Simulation summary

[PBEsol] rhombohedral InAgO3 (#160) (remark: doubtful): lattice constant c = 17.20 Å
[revPBE] TiSSe, two-dimensional crystal, in-plane uniaxial ε = +2.4%, ⊥ shortest lattice translation, other dimensions kept constant: energy relative to the unstrained cell = 4.268 meV/atom, uniaxial stress, positive in tension = 1.578 N/m
[rev-vdW-DF2] trigonal Ge2Y2O5 (#164): density = 5.042 g/cm³, mean distance to the nearest neighbour = 2.295 Å, lattice constant a = 3.471 Å, lattice constant c = 12.72 Å, mean distance from the Y site to its 3 nearest neighbours = 2.145 Å
[PET-MAD-S 1.6 (machine-learned potential)] orthorhombic Si8CGe7 (#38), under uniaxial strain of +1% in the [100] direction: energy relative to the unstrained cell = 0.813 meV/atom, uniaxial stress, positive in tension = 1.318 GPa
[r2SCAN] cubic Zr4C3N (#221): volume = 12.8 Å³ per atom
[PBEsol] HgCd3S2Se2 (P3m1), +1% biaxial strain in the (0001) plane: volume = 26.9 Å³ per atom
[PBE+D3(BJ)] trigonal SnZr2TaSe3S5 (#156), in the TaMo2SnSe3S5 lattice: mean distance to the nearest neighbour = 2.539 Å, mean distance from the Zr site to its 6 nearest neighbours = 2.547 Å
[r2SCAN] orthorhombic NiPtSi2 (#26), biaxially strained by -2.25% in the (001) plane: density of states at the Fermi level = 0.220 states/eV per atom, energy relative to the unstrained cell = 14.16 meV/atom, mean in-plane stress, positive in tension = -7.374 GPa
[PBEsol] tetragonal SnMnAg2S4 (#121), biaxially strained by -2% in the (001) plane: volume = 22.3 Å³ per atom
[HSE06@PBE] tetragonal LiBGeO4 (#82), biaxially strained by +1.2% in the (001) plane: theoretical smallest direct gap = 6.835 eV
[PBEsol] monoclinic sodium ferrite (#12), biaxially strained by -2% in the (001) plane (remark: doubtful): mean in-plane stress, positive in tension = -5.373 GPa
[PET-OMat-S (machine-learned potential)] orthorhombic Ni2CoB3 (#38): shear modulus (Hill average) = 115.1 GPa, Young's modulus (Hill average) = 302.4 GPa, Poisson's ratio (Hill average) = 0.314, longitudinal speed of sound in a polycrystal = 7.637 km/s, transverse speed of sound in a polycrystal = 3.980 km/s, elastic Debye temperature = 664.4 K
[r2SCAN] tetragonal PZO (#99), biaxially strained by +1.2% in the (100) plane: energy relative to the unstrained cell = 3.012 meV/atom, mean in-plane stress, positive in tension = 2.638 GPa
[GW (G0W0 from PBE)] t-hafnia, uniaxial [001] strain of +2%, laterally clamped: theoretical smallest direct gap = 6.366 eV [experiment: unstrained HfO2 (monoclinic, P21/c): smallest direct gap = 5.61 eV (powder, 300 K, diffuse reflectance)]
[PBE+D3(BJ)] Al3B5N8 (P3m1), at 1 GPa: volume = 9.8 Å³ per atom
[WC] orthorhombic AsTe2I (#51), in the AuTe2I lattice: density of states within about 0.2 eV of the Fermi level = 0.580 states/eV per atom